Computed values

Calculations on Na4TaNb3N8 (space group P-4) with r2SCAN meta-GGA yield a median photon energy of the optical transitions of 5.527 eV.
With optPBE-vdW, we obtain for Co$_4$Al$_2$Si$_3$Ge (space group Cm) (at 5 GPa) an average volume per atom of 12.4 Å³/atom.
Calculations on HfSSe (space group P6$_3$mc) with rev-vdW-DF2 yield a formation energy per atom of -1.34 eV/atom.
With ωB97X, we obtain for MgPbZn$_2$Te$_4$ (space group Amm2) a computed smallest direct gap of 5.601 eV.
Calculations on BaAg$_2$GeS$_3$Se (space group P2$_1$) with PET-OMat-S (machine-learned potential) yield an average volume per atom of 25.6 Å³/atom.
With MACE-MPA-0 (machine-learned potential), we obtain for MoPO5 (space group C2/c) a frequency of the lowest Γ-point optical mode (negative values denote imaginary frequencies) of -152.9 cm⁻¹.
With DFT (PBEsol), we obtain for CoPt$_3$ (space group P4/nmm) (at the lattice parameters of CoMn$_3$) an avg. NN distance r$_{NN}$ of 2.339 Å and an average nearest-neighbor distance at the 12-coordinate Pt site of 2.488 Å.
With DFT-LDA, we obtain for As$_2$S$_2$Te (space group I4/mmm) a density of states within about 0.2 eV of the Fermi energy of 0.338 states/eV per atom.
Calculations on Ag$_2$POF$_5$ (space group Imm2) with AM05 (remark: without LO-TO splitting) yield an ω$_{max}$(Γ) of 911 cm⁻¹.
Calculations on Hf2Sn3Se10 (space group C2/m) (-0.75% biaxial strain in the (001) plane) with r²SCAN+D3(BJ) yield an average volume per atom of 25.8 Å³/atom.
With vdW-DF, we obtain for Cu7Al (space group I4/mmm) (remark: doubtful: it includes the strain energy of another functional's geometry) a formation energy per atom of -0.04 eV/atom.
Calculations on HfVPtS$_6$ (space group Cm) with r²SCAN+rVV10 yield a largest local magnetic moment (spin contribution) of 1.189 μ_B.
When NbIrSi (Pnma) is measured, the volume is 14.76 Å³/atom (diffraction). Calculations on NbIrSi (space group P$\bar{6}$2m) with MACE-MPA-0 (machine-learned potential) yield an average volume per atom of 14.7 Å³/atom.
With r2SCAN meta-GGA, we obtain for LiIr$_2$AgO$_6$ (space group R3) (uniaxial [11$\bar{2}$0] strain of +2%) a density of states within about 0.2 eV of the Fermi energy of 0.635 states/eV per atom.
Experiment gives unstrained RbReO4 (H0_4, I41/a) a density of 4.99 g/cm³. Experiment gives unstrained RbReO4 (scheelite, I41/a) a = 5.803, c = 13.167 Å. Calculations on RbReO$_4$ (space group I4$_1$/a) (+1% biaxial strain parallel to (100)) with r2SCAN meta-GGA yield a lattice parameter c of 13.11 Å, a density of 4.905 g/cm3, an avg. NN distance r$_{NN}$ of 1.929 Å, a shortest center-to-vertex distance in the Rb coordination polyhedron of 2.924 Å and a maximum distance from Rb to its first-shell neighbors of 2.998 Å.
With ωB97X, we obtain for BeCdHgSe$_3$ (space group P3m1) (-0.5% biaxial strain parallel to (0001)) a computed E$_g$ of 5.61 eV.
With DFT (PBEsol), we obtain for CsRb2ReO4 (space group P-421m) (remark: doubtful) an electron effective mass m* of 2.30 m₀.
With DFT-LDA, we obtain for GaAl$_2$P$_3$ (space group Cc) an average volume per atom of 20.1 Å³/atom.
Calculations on L10 AuCu (space group P4/mmm) (-1.5% biaxial strain parallel to (100)) with r²SCAN+SOC yield a computed E$_g$ of 0.00 eV.
With PET-OMAD-S (machine-learned potential), we obtain for Sc$_4$CSeS$_2$ (space group P$\bar{1}$) a compression modulus of 109 GPa.
With r2SCAN meta-GGA, we obtain for Cu$_2$HgZrS$_2$Te$_2$ (space group C2) (uniaxial [001] strain of -0.75%) a ΔE vs. the undeformed cell of 0.144 meV/atom and a uniaxial tensile stress (negative in compression) of -0.190 GPa.
Calculations on Cs2KVBr6 (space group Fm-3m) with MACE-MPA-0 (machine-learned potential) (remark: without LO-TO splitting) yield an ω$_{max}$(Γ) of 235 cm⁻¹.
With vdW-DF3-opt2, we obtain for a nanosheet of Sn$_2$SeTe an electron effective mass m* of 0.11 m₀.
With DFT (PBEsol), we obtain for In3Ga4P3Sb4 (space group R3m) (+1.5% uniaxial strain along [0001]) an average volume per atom of 27.5 Å³/atom.
Calculations on HfMoPtS$_6$ (space group Cm) with r²SCAN+rVV10 yield an average volume per atom of 19.8 Å³/atom.
Calculations on ScHfNO2 (space group I212121) (+2% biaxial strain in the (001) plane, other dimensions held) with mBJ yield an electron effective mass m* of 0.92 m₀.
With SevenNet-0 (machine-learned potential), we obtain for Sc4SeO2 (space group R-3m) (remark: doubtful: it relaxed to a cell whose proportions differ from the given one's by over 8%) a formation energy per atom of -2.18 eV/atom.
Calculations on Rh$_2$FeSe$_6$ (space group C2/m) with optPBE-vdW (remark: doubtful: the average over energy may be far from the value at the Fermi level itself, and can even change the other way) yield a density of states within about 0.2 eV of the Fermi energy of 0.331 states/eV per atom.
With mBEEF, we obtain for TaSnS$_2$Se$_2$ (space group P$\bar{3}$m1) (remark: doubtful: it includes the strain energy of another functional's geometry) a formation energy per atom of -0.51 eV/atom.
Calculations on W3TaSi8 (space group Cmmm) with r2SCAN meta-GGA yield a density of 9.681 g/cm3, an avg. NN distance r$_{NN}$ of 2.615 Å, an a-axis length of 6.452 Å, a lattice parameter b of 15.78 Å, a lattice parameter c of 3.226 Å and an average nearest-neighbor distance at the 10-coordinate Ta site of 2.649 Å.
Calculations on Zr$_3$Ru$_2$Cu (space group Cmmm) (at the lattice parameters of Zr$_3$Fe$_2$Cu) with r2SCAN meta-GGA yield a density of states within about 0.2 eV of the Fermi energy of 0.575 states/eV per atom.
With LAK, we obtain for Sr$_2$FeTaO$_6$ (space group P4/mmm) a density of states within about 0.2 eV of the Fermi energy of 0.106 states/eV per atom, a spin polarization ratio near the Fermi energy of -62.48 % and a largest local magnetic moment (spin contribution) of 4.149 μ_B.